Calculated properties

crystal	symmetry	case	measured	method	remark	result
ruthenium telluride RuTe2	Pa-3	-	formation enthalpy = -0.4184 eV/atom (powder, 298.15 K, Knudsen effusion mass spectrometry at 860-1030 K)	r2SCAN meta-GGA	-	energy of formation -0.39 eV per atom
vanadium manganese silicide V2MnSi6	C222	-	-	r2SCAN meta-GGA	-	energy of formation -0.36 eV per atom
SmCr4Al8	I4/mmm	-	-	r2SCAN+rVV10	-	shear modulus 87 GPa; Young's modulus 203 GPa
terbium boride TbB	R-3m	-	-	r2SCAN+rVV10	-	density 8.28 g/cm³; energy above competing phases 32 meV/atom; states at Fermi level 0.62 per eV per atom
SrNi4O8	P-1	-	-	r2SCAN+U	-	net moment 0.00 μB per atom
NaF	F-43m	-	-	r2SCAN meta-GGA	-	net moment 0.00 μB per atom
indium aluminum nitride InAl2N3	Cmc2_1	-	-	QSGW	-	least direct gap by QSGW 4.64 eV
Sc2PdAl8 intermetallic	P4/mmm	-	-	DFT-LDA	-	bulk modulus 103 GPa
calcium ferrite-type MgAl2O4	Pnma	-	MgAl2O4 (Fd-3m): volume = 9.42 Å³/atom (diffraction)	r2SCAN meta-GGA	-	volume 8.6 Å³ per atom
SiTe	R3m	-	-	r2SCAN+rVV10	-	volume 24.7 Å³ per atom
copper gallium aluminum sulfide Cu2GaAlS4	I-4	-	-	HSE06+D3	-	computed least direct gap 2.80 eV; computed band gap with spin-orbit coupling 2.79 eV; density 4.04 g/cm³; energy above competing phases 1 meV/atom
pyrochlore Nd2Zr2O7	-	(211) face	-	r2SCAN+rVV10	a learned potential puts a cut that couldn't be used 0.43 J/m² lower; 4f levels left out	semilocal electron affinity 1.87 eV; semilocal ionisation energy 5.91 eV
InBF4	Pnma	-	-	r2SCAN+rVV10	-	depth of the self-trapped hole's level 3.89 eV; hole self-trapping energy 1.837 eV
zirconium oxide Zr6O11	Pmm2	-	-	HSE06 hybrid DFT	-	computed least direct gap 1.67 eV
EuZn5 intermetallic	P6/mmm	(21-30) face	-	r2SCAN+rVV10	-	surface energy 1.35 J/m²
zirconium titanium oxide ZrTiO4	P2_12_12	-	ZrTiO4 (alloy, Pbcn): band gap = 3.65 eV (diffuse reflectance at room temperature)	HSE06 hybrid DFT	-	computed least direct gap 4.35 eV